First-principles data

r²SCAN gives the (101) surface of LaCu3Si2 (space group C2/m) a specific surface energy of 1.29 J/m^2.
r²SCAN gives the (112) surface of CaYPd6 (space group P4/mmm) a ΔE_O* (r2SCAN) of 0.00 eV, a r2SCAN Ead(CO) of -2.46 eV and an E_ads(O) − E_ads(CO) (r²SCAN) of 2.462 eV.
r²SCAN gives HoRh6Sb4 (space group P-6m2) (remark: 4f moments left out) a net magnetization of 0.00 μ_B/atom.
HSE predicts that Ba2 O6 Te1 Zn1 (space group Fm3̄m, No. 225) has a calculated lowest direct bandgap of 2.62 eV.
r²SCAN predicts that Al16 Ir7 Ti6 (space group Fm3̄m, No. 225) has a volume per atom of 15.2 Å³ per atom.
r²SCAN+rVV10 predicts that a neutral Bi vacancy (V(Bi)) in Bi1 Cu1 Te2 (space group Pnma, No. 62) has a ΔM_tot per vacancy of 0.00 Bohr magnetons.
HSE predicts that Ag3 As1 S2 Te2 (space group C2, No. 5) has a calculated electronic band gap of 1.09 eV.
derived from HSE06, and from the study of a defect (r²SCAN, against HSE06's band edges, with one trapped carrier's self-interaction removed) predicts that Li at the Be position (Li(Be)) in zinc blende beryllium sulfide has a distance from the dopant's acceptor transition level to the nearer of the VBM and CBM of 0.68 eV.
Experiment gives MnGa2Se4 (I-4) a bulk modulus of 44 GPa (low-pressure tetragonal phase, high-pressure X-ray diffraction). r²SCAN predicts that manganese gallium selenide (space group I4̄, No. 82) has a bulk modulus B of 39 GPa.
r²SCAN+rVV10 gives Sc5Se3 (space group Pnma) a bulk modulus B of 83 GPa.
r²SCAN with independent particles and HSE06's gap, where absorption reaches 1 per μm predicts that Ga2 N4 Sr3 (space group Pnna, No. 52) (gap: HSE06, wavelength: 589, thickness: 500) has a threshold energy hν for an absorption coefficient of 1 per micron of 2.90 eV.
When Sb1 Si1 Te3 (R-3) is measured, the band gap is 0.6 eV (powder, optical absorption edge). r²SCAN gives Sb1 Si1 Te3 (space group R3̄, No. 148) a calculated electronic band gap of 0.84 eV.
r²SCAN predicts that Al1 Sb3 Zr5 (101̄0) (space group P6₃/mcm, No. 193) has a specific surface energy of 1.19 J/m^2.
HSE gives Hf2 Na6 O7 (space group C2/c, No. 15) a calculated electronic band gap of 4.86 eV.
band alignment (HSE06, as a correction to r²SCAN+rVV10) gives the (010) surface of Li2CdSnS4 (space group Pmn21) a barrier height min(Φe, Φh) from InP at the HSE06 level of 0.53 eV, a HSE06 hole injection barrier from InP at the lowest-energy surface of 1.15 eV and a HSE06 conduction band offset relative to InP for the most stable surface of 0.53 eV.
r²SCAN gives Ga1 Hf1 Pd1 (space group P6̄2m, No. 189) a net magnetization of 0.00 μ_B/atom.
HSE gives a neutral O vacancy (V(O)) in thortveitite-type scandium pyrogermanate a ΔM_tot per vacancy of 0.00 Bohr magnetons.
r²SCAN predicts that Ni2 Pt1 Y6 (space group Immm, No. 71) has a net magnetization of 0.00 μ_B/atom.
DD-r²SCANH with spin-orbit coupling predicts that Cu1 Rb2 Se4 Ta1 (space group Fddd, No. 70) has an Eg^dir − Eg (DD-r2SCANH) of 0.15 eV.
r²SCAN gives Ir7 N16 Pd1 (space group P1, No. 1) a calculated electronic band gap of 0.00 eV.
RPBE gives the (001) surface of Ti2NbC (space group C2/m) a ΔE_ads of undissociated N₂ at the RPBE level of -2.56 eV.
r²SCANh predicts that Ge1 Hf7 N16 Sr8 (space group C2/m, No. 12) (without spin polarization) has a calculated electronic band gap of 1.34 eV.
r²SCANh gives Sc1 Se3 Y1 (space group Cmcm, No. 63) an E_form of -2.12 eV per atom.
r²SCAN+rVV10 predicts that CsCl-type ruthenium monosilicide (100) (space group Pm3̄m, No. 221) has a work function φ of 4.72 eV.
GGA-PBEsol gives B2 Cr1 Ta2 (space group P4/mbm, No. 127) a density of 12.99 g/cm3, an energy relative to the most stable decomposition products of -49 meV per atom and a density of states at the Fermi level of 0.27 per eV per atom.
r²SCAN gives Bi1 Ca5 Pd2 (001) (space group I4/mcm, No. 140) (remark: on the Bi side of (001), S next to Ca, H to Bi and Ca) a kinetic barrier to dissociation of surface-bound H₂S with the r2SCAN meta-GGA of 0.22 eV, a dissociative chemisorption energy of H₂S with fragments on neighbouring sites at the r²SCAN level of -0.97 eV and a transition-state energy ETS for dissociative adsorption of H₂S (r²SCAN) of -0.484 eV.
r²SCAN0 gives Ba7 O16 Sr8 V1 (space group R3̄m, No. 166) a volume per atom of 18.2 Å³ per atom.
r²SCAN predicts that Bi1 Ga24 Nb7 (space group P4/mmm, No. 123) has an E_form of -0.17 eV per atom.
r²SCAN gives S5 Sc6 (space group C2/m, No. 12) a density of 3.48 g/cm3, an energy relative to the most stable decomposition products of 4 meV per atom, an atomization energy per atom of 5.45 eV per atom and a density of states at the Fermi level of 0.44 per eV per atom.
r²SCAN gives Ba2 La2 O5 (space group Pbam, No. 55) an E_form of -3.23 eV per atom.
the study of doping limits (r²SCAN, against HSE06's band edges) predicts that O6 Ti2 Zr1 (space group Pbcn, No. 60) has a p-type doping limit relative to the valence band maximum of 1.61 eV and an n-type Fermi-level limit below EC of 0.05 eV.
GGA-PBEsol gives Ta2Ni3Rh3 (space group Pmmm) an elastic shear modulus of 130 GPa and a Young's modulus of 336 GPa.